Sr2CaSe3 (P-3m1)
functional: OFR2
mean atomic volume: 28.3 Å³ per atom

Rb2TiBr4Cl2 (I4/mmm)
functional: DFT-PBEsol
mean atomic volume: 30.0 Å³ per atom

barium zincate (R-3m)
functional: vdW-DF3-opt1
mean atomic volume: 21.7 Å³ per atom
experimental value: BaZnO2 (P3121): volume 17.00 Å³/atom (diffraction)

RuIrPbO6 (P312), at 8 GPa
functional: DFT (LDA)
remark: doubtful
mean atomic volume: 11.7 Å³ per atom

BaLaZn2Si2 (P-3m1), -2% biaxial strain in the (0001) plane
functional: DFT-PBEsol
mean atomic volume: 23.1 Å³ per atom

Cs2SnZn2Te4 (C2/m)
functional: DFT (LDA)
mean atomic volume: 33.4 Å³ per atom

TiCoCuIn (F-43m)
functional: DFT-HSE06
mean atomic volume: 14.2 Å³ per atom

tellurium dioxide (Fdd2), +3% biaxial strain in the (001) plane
functional: r2SCAN+rVV10
mean atomic volume: 15.8 Å³ per atom
experimental value: unstrained TeO2 (P41212): volume 14.70 Å³/atom (diffraction)

NaLi2BrI2 (I4/mmm), at 1 GPa
functional: PET-OMat-S (machine-learned potential)
mean atomic volume: 26.2 Å³ per atom

Al4SiC4 (P63mc), +1% uniaxial strain along [1-100]
functional: DFT-HSE06
mean atomic volume: 11.2 Å³ per atom
experimental value: unstrained Al4SiC4 (P63mc): volume 11.20 Å³/atom (298 K, diffraction)

PtNiGe2Si2 (R-3m), +2.4% uniaxial strain along [0001]
functional: MACE-MPA-0 (machine-learned potential)
mean atomic volume: 16.4 Å³ per atom

wurtzite-stannite Cu2CdSiSe4, +1% uniaxial strain along [010]
functional: SevenNet-l3i5 (machine-learned potential)
mean atomic volume: 23.2 Å³ per atom

B2 VRu (Pm-3m), +1% biaxial strain in the (110) plane
functional: DFT-r2SCAN
mean atomic volume: 13.4 Å³ per atom
experimental value: unstrained VRu (Pm-3m): volume 13.50 Å³/atom (diffraction)

Mo2RhC (P63/mmc)
functional: MACE-MPA-0 (machine-learned potential)
mean atomic volume: 12.8 Å³ per atom

Cu2CdSnSTe3 (Cm)
functional: DFT-r2SCAN
mean atomic volume: 27.8 Å³ per atom

La2InSi2 (Immm)
functional: DFT-PBEsol
mean atomic volume: 24.2 Å³ per atom

NaLiAg2HfS4 (P-42m), -1% biaxial strain in the (001) plane
functional: rev-vdW-DF2
mean atomic volume: 24.6 Å³ per atom

tellurobismuthite (bismuth(III) telluride)
functional: rev-vdW-DF2
mean atomic volume: 36.0 Å³ per atom
experimental value: volume 33.87 Å³/atom (diffraction)

CaAuZn3 (I4mm)
functional: HSE12s
mean atomic volume: 20.1 Å³ per atom

GaAsS4 (I-4), at 4.5 GPa
functional: MACE-MPA-0 (machine-learned potential)
mean atomic volume: 21.2 Å³ per atom

Mg3HgS3Te (Pmm2)
functional: DFT (LDA)
mean atomic volume: 25.0 Å³ per atom

AgAlS2 (R3m)
functional: PET-MAD-S 1.6 (machine-learned potential)
mean atomic volume: 18.4 Å³ per atom
experimental value: AgAlS2 (P3m1): volume 18.14 Å³/atom (diffraction)

AuPS2 (Pm), +1% biaxial strain in the (100) plane
functional: rVV10
mean atomic volume: 23.0 Å³ per atom

TiGeO4 (I-4m2), -1.2% biaxial strain in the (001) plane
functional: rigid-ion Morse (force field)
mean atomic volume: 10.7 Å³ per atom

BaSr3Pd (I4mm)
functional: PET-OMat-S (machine-learned potential)
mean atomic volume: 48.4 Å³ per atom

Sn2SeTe (R-3m)
functional: N12
mean atomic volume: 29.0 Å³ per atom

RbFeO6Cl (P312)
functional: AM05
mean atomic volume: 13.8 Å³ per atom

LuAu2GaS4 (I-4)
functional: PET-MAD-S 1.6 (machine-learned potential)
mean atomic volume: 22.8 Å³ per atom

Cd3HgSTe3 (P3m1), -1.5% uniaxial strain along [11-20]
functional: SOGGA11-X
mean atomic volume: 33.2 Å³ per atom

GeSi3 (I-42d), -1.5% uniaxial strain along [100]
functional: DFT (LDA)
mean atomic volume: 20.2 Å³ per atom

Ru2CuAl9 (P-3m1)
functional: HSE12s
mean atomic volume: 14.3 Å³ per atom

SrSnS2 (P4/mmm)
functional: DFT-PBEsol
mean atomic volume: 25.2 Å³ per atom